In2SeS in P3m1, at 4.5 GPa
functional: PBE+D3(BJ)
lowest zone-center optical phonon frequency (negative if imaginary): 33.27 cm^-1

Pt₂Ge in P6₃/mmc, hexagonal, at 4.5 GPa
functional: GGA-PBEsol
V/N: 14.9 Å3/atom

ZrSi₂N₄ in R3m, rhombohedral
functional: GGA-PBEsol
lowest zone-center optical phonon frequency (negative if imaginary): 135.0 cm^-1
mean clamped-ion dielectric constant: 7.959
isotropically averaged refractive index n(λ → ∞): 2.821
refractive index difference ne − no: 0.276

Co₅Pt₃Pd₂ in P2/m, monoclinic, spins ferromagnetic
functional: GGA-PBEsol
magnetic moment per atom: 1.09 Bohr magnetons per atom

LuAuGe in P63mc, +1.5% uniaxial strain along [11-20]
functional: MS2
V/N: 19.4 Å3/atom
measured: unstrained LuAuGe (P63mc): volume = 19.68 Å³/atom (diffraction)

Ge₂SeTe, 2D sheet
functional: PBE0@PBE
VBM depth below vacuum: 4.70 eV

full-Heusler FeCo₂Si, +1% biaxial strain in the (001) plane
functional: GGA-PBE
average vF: 2.916 10⁵ m/s
largest local magnetic moment (spin contribution): 2.845 μB
measured: unstrained FeCo2Si (L2_1 full Heusler, Fm-3m): ordered moment = 2.6 μB (for Fe, 300 K, XMCD at L2)

delta-MoN in P6₃mc, hexagonal
functional: TPSS
near-Fermi-level density of states (DOS, window half-width ≈ 0.4 eV): 0.416 states/eV per atom

RuCuAl₄ in Cmmm, orthorhombic
functional: LAK
near-Fermi-level density of states (DOS, window half-width ≈ 0.2 eV): 0.288 states/eV per atom

Ca₄NSbBr₂ in I-4m2, tetragonal, at 2 GPa
functional: GGA-PBEsol
electron band mass: 0.38 m0

MgSeO4 in Cmcm
functional: CHGNet 0.3.0 (machine-learned potential)
remark: without LO-TO splitting
highest phonon wavenumber at q = 0 (without LO–TO splitting): 839 cm^-1

Ga₂InP₂As in Imm2, orthorhombic
functional: GFN1-xTB (tight binding)
V/N: 23.6 Å3/atom

HfSSe, 2D sheet
functional: LDA
calculated Eg^dir: 1.434 eV

La₂PbSnO₆ in R-3, rhombohedral, +2% biaxial strain in the (0001) plane
functional: LDA
calculated electronic band gap: 1.99 eV

NdZn₂Si₂ in I4/mmm, tetragonal
functional: GGA-PBEsol
formation energy: -0.46 eV/atom

ZrSn₂S₆, 2D sheet
functional: LDA
VBM depth below vacuum: 6.71 eV